First-principles data

body-centered cubic Mo, neutral interstitial N, 32-atom supercell, referenced to the pure elements
functional: PBEsol
formation energy E<sub>f</sub>: 0.4 eV

ordered NiAs<sub>0.5</sub>Sb<sub>0.5</sub> (P-6m2)
functional: PBEsol
DOS near E<sub>F</sub> (about ±0.2 eV): 0.527 states/eV per atom
mean magnitude of the group velocity on the Fermi surface: 5.775 10⁵ m/s

LiAlH4 (P-43m), (110) surface, 11.3 Å film
functional: LDA
theoretical bandgap energy: 3.5 eV

Al<sub>3</sub>P<sub>2</sub>As (P3m1), (11-20) facet, 9.8 Å thick
functional: HSE06
ionization potential (IP): 6.0 eV

orthorhombic CsPbBr<sub>3</sub>, (010) facet, 9.1 Å thick
functional: PBE+D3(BJ)
remark: doubtful: it includes the strain energy of another functional's geometry
surface energy γ: 0.3 J m⁻²

InGa3As4 (Amm2), neutral Ga vacancy (site 2 of 2), 32-atom cell, from the pure elements
functional: r²SCAN
formation energy E<sub>f</sub>: 3.7 eV

PbSnSTe (R3m), (11-20) facet, 8.8 Å thick
functional: r²SCAN
theoretical bandgap energy: 1.2 eV

ordered Cd<sub>0.5</sub>Zn<sub>0.5</sub>Cl<sub>2</sub> (C2/m)
functional: PET-OMAD-S+D3(BJ) (machine-learned potential)
atomic volume: 22 Å^3/atom

Pd<sub>2</sub>Si (Pnma)
functional: LAK
DOS near E<sub>F</sub> (about ±0.4 eV): 0.182 states/eV per atom

CrB-type NiB, (001) facet, 10.4 Å thick
functional: PBEsol
average nearest-neighbor distance ⟨d<sub>NN</sub>⟩: 1.929 Å
slab thickness d between the centres of the outermost atoms: 8.827 Å
shortest interatomic distance: 1.786 Å

GaAlNAs (P3m1), (11-20) facet, 5.3 Å thick
functional: LDA
theoretical minimum direct band gap: 0.761 eV

cotunnite-type ZrO<sub>2</sub>, (001) facet, 6.5 Å thick
functional: PBE0@PBE
theoretical minimum direct band gap: 6.452 eV
observed: bulk ZrO2 (monoclinic, P21/c): smallest direct gap = 5.3 eV (electron energy loss spectroscopy)